Formula & Symmetry & System & Theory & Calculated VBM–CBM gap [eV] & lab value \\
\hline
MgSc2Se4 (magnesium scandium selenide) & I-42m, No. 121 & lattice parameters set to MgAl2Se4 values & DD-r2SCANH & 3.37 & MgSc2Se4 (Fd-3m): optical gap 2.3 eV (a weak edge, below a stronger one near 2.8 eV, at 295 K, from a Tauc plot of absorption, on a powder) \\